Computed values

tetragonal CuRh2O4 by r²SCANh => volume per atom 11 Å^3/atom; vs experiment: volume 10.76 Å³/atom (295 K, diffraction)
Li4O (P-3m1) by r²SCAN => magnetization M 0.0 μB per atom
Zr2OsIrSb (P3m1) by r²SCAN => magnetization M 0.0 μB per atom
Zr6O2N (Pnnm), (102) surface plane by r²SCAN => vacuum work function 3.0 eV